Ru3Ir2Co (P-3m1) by GGA-PBE → theoretical band gap 0.00 eV
GeSb2Te4 (I-4m2) by HSE → theoretical band gap 0.00 eV
3C-SiC by HSE06@PBE → theoretical band gap 2.27 eV; vs measured: band gap 2.2 eV (β (cubic, diamond-type))
Ta2Si (I4/mcm), +1.5% biaxial strain in the (001) plane by GGA-PBEsol → theoretical band gap 0.00 eV; vs measured: unstrained Ta2Si (I4/mcm): band gap 0 eV (metallic, no gap)
rutile MgF2, -1.2% biaxial strain in the (001) plane by GW (G0W0 from LDA) → theoretical band gap 11.86 eV; vs measured: unstrained MgF2 (P42/mnm): band gap 12.0 eV
Lu2InGaO6 (P-3m1) by HSE → theoretical band gap 2.92 eV
WMo3S8 (P-6m2), +1% biaxial strain in the (0001) plane by PBE0@PBE → theoretical band gap 1.89 eV
Na3H6PO7 (R3) by PBE0 → theoretical band gap 7.08 eV
WMoS2Se2 (P-6m2), +3% biaxial strain in the (0001) plane, other dimensions held by HSE06@PBE → theoretical band gap 0.62 eV; vs measured: WMoS2Se2 (alloy, P63/mmc): optical gap 1.74 eV (nanostructure, UV-Vis absorbance)
YTaO4 (P-4m2), at 5 GPa by mBJ → theoretical band gap 3.87 eV; vs measured: YTaO4 (phase not stated) at ambient pressure: optical gap 5.0 eV (luminescence excitation spectrum)
Al2Se3 (R3), +2.25% biaxial strain in the (0001) plane, other dimensions held by PBE0@PBE → theoretical band gap 2.41 eV; vs measured: unstrained Al2Se3 (wurtzite, P63mc): band gap 3.1 eV (298 K)
AlInAsSb (Pmm2), on the lattice of AlInPSb by HSEsol → theoretical band gap 0.95 eV